Calculated properties

tetragonal NbTaNa<sub>2</sub>O<sub>6</sub> (P4/m) / MACE-MPA-0+D3(BJ) (machine-learned potential) / atomic volume: 12.1 A^3/atom
LaYV2O8 (I-4m2) / PET-MAD-S 1.6 (machine-learned potential) / atomic volume: 14.2 A^3/atom
wurtzite SiGe / DFT (PBE) / atomic volume: 22.1 A^3/atom
rhombohedral CdPb<sub>3</sub>S<sub>4</sub> (R-3m) / DFT (PBEsol) / atomic volume: 24.0 A^3/atom
FeB-type TiSi (Pnma) / DFT (PBEsol) / atomic volume: 14.5 A^3/atom
tetragonal GaLiO<sub>2</sub> (P4/mmm) / rSCAN / atomic volume: 8.3 A^3/atom; vs observed: GaLiO2 (Pna21): volume = 10.75 Å³/atom (diffraction)
CsCl-type InRh / DFT (PBEsol) / atomic volume: 16.2 A^3/atom; vs observed: volume = 16.32 Å³/atom (diffraction)
chalcopyrite SnBeP<sub>2</sub> / SevenNet-0 (machine-learned potential) / atomic volume: 20.1 A^3/atom
monoclinic Al<sub>12</sub>As<sub>9</sub>Sb<sub>2</sub>P (Pm) / PET-MAD-S 1.6 (machine-learned potential) / atomic volume: 23.7 A^3/atom
luzonite Ga<sub>3</sub>AlAs<sub>4</sub> (P-43m) / MACE-MPA-0 (machine-learned potential) / atomic volume: 23.6 A^3/atom
cubic SiGe<sub>7</sub> (P-43m) / PET-OMAD-S (machine-learned potential) / atomic volume: 22.4 A^3/atom
CuSnO2 (P4/nmm) / DFT (PBEsol) / atomic volume: 15.8 A^3/atom
cubic Rh<sub>4</sub>MgCaO<sub>8</sub> (F-43m) / SevenNet-0 (machine-learned potential) / atomic volume: 12.3 A^3/atom
auricupride (Cu<sub>3</sub>Au) / revPBE / atomic volume: 13.9 A^3/atom; vs observed: volume = 13.08 Å³/atom (diffraction)
cubic InP (F-43m) / GFN1-xTB (tight binding) / atomic volume: 26.7 A^3/atom; vs observed: volume = 25.41 Å³/atom (diffraction)
orthorhombic NbTaAsP (Imm2) / DFT (PBEsol) / atomic volume: 16.3 A^3/atom
orthorhombic TiZrSi<sub>4</sub> (Amm2) / SevenNet-0 (machine-learned potential) / atomic volume: 15.7 A^3/atom
Fe3Si (Pm-3m) / DFT (PBE) / atomic volume: 11.5 A^3/atom; vs observed: Fe3Si (Fm-3m): volume = 11.34 Å³/atom (diffraction)
orthorhombic PtPdGeSi (Pmn2<sub>1</sub>) / DFT (PBEsol) / atomic volume: 15.4 A^3/atom
tetragonal AlIn<sub>3</sub>Se<sub>4</sub> (I-42m) / PET-OMAD-S (machine-learned potential) / atomic volume: 25.5 A^3/atom
HgCd (R-3m) / DFT (PBE) / atomic volume: 24.9 A^3/atom
β1-ZnNi / PET-MAD-S 1.6 (machine-learned potential) / atomic volume: 11.5 A^3/atom; vs observed: volume = 12.19 Å³/atom (diffraction)
orthorhombic PbSiGe<sub>6</sub> (Amm2) / DFT (PBE) / atomic volume: 25.6 A^3/atom
In4GaP5 (Imm2) / PET-OMat-S (machine-learned potential) / atomic volume: 25.2 A^3/atom